Simulation summary

* FeCl₂ (No. 166): DFT-LDA electronic DOS in a window of about ±0.2 eV centered on the Fermi energy 0.826 states/eV per atom, ⟨vF⟩ 1.394 10⁵ m/s, degree of spin polarisation around EF -100 %, max. atomic spin moment ms 3.388 Bohr magnetons [experimental value: ordered moment 4.4 μB (hexagonal, for Fe, neutron diffraction)]
* NiTiCl₆ (No. 146), sheet, 2 layers: DFT-LDA max. atomic spin moment ms 1.377 Bohr magnetons
* SiC3 (Fmm2): DFT-LDA avg. distance from C to its 4 NNs 1.684 angstrom
* ScInN₂ (No. 12), (010)-oriented surface, 8.2 Å film: DFT-LDA (remark: doubtful: it includes the strain energy of another functional's geometry) surface energy γ 2.41 J m-2
* rock-salt MgSe (No. 225), (001)-oriented surface, 5.4 Å film: PET-MAD-S 1.6 (machine-learned potential) surface energy γ 0.37 J m-2
* IrCoGeSi (No. 4), (100)-oriented surface, 9.2 Å film: r2SCAN+rVV10 electronic DOS in a window of about ±0.2 eV centered on the Fermi energy 0.689 states/eV per atom
* Ga3AlN2As2 (P3m1), neutral As interstitial, 32-atom cell: GGA-PBE largest displacement of a host atom 1.127 angstrom
* goethite (HFeO₂): GGA-PBE unit cell dimension a 10.02 angstrom, cell parameter along the b axis 3.016 angstrom, cell length c 4.654 angstrom [experimental value: a = 9.951, b = 3.018, c = 4.598 Å (273 K, diffraction, on the paper's own axes)]
* In₂SeS (No. 164), sheet, 2 layers: PBE+D3 calculated energy gap 1.16 eV
* WMoN (No. 119): GGA-PBE electronic DOS in a window of about ±0.2 eV centered on the Fermi energy 0.639 states/eV per atom
* W₂MoCrN₄ (No. 8), neutral N monovacancy (next to 3 Cr and 3 W), 24-atom cell: GGA-PBE (remark: doubtful) electronic DOS in a window of about ±0.4 eV centered on the Fermi energy 0.506 states/eV per atom
* ScCd₃ (No. 194), neutral Cd monovacancy, 24-atom cell: GGA-PBEsol electronic DOS in a window of about ±0.4 eV centered on the Fermi energy 0.636 states/eV per atom
* rock-salt LiH, (001)-oriented surface, 4.0 Å film: PBEsol+D3(BJ) calculated direct band gap 3.525 eV
* Sb₂Te₃ (No. 166): PBE+D3(BJ) volume per atom 31.4 A^3/atom [experimental value: volume 31.24 Å³/atom (diffraction)]
* Ga2AlP2As (Cm): SevenNet-0 (machine-learned potential) formation enthalpy -0.48 eV atom⁻¹
* NbWCN (No. 25), neutral W monovacancy, 32-atom cell, from the pure elements: SevenNet-l3i5 (machine-learned potential) formation energy 2.51 eV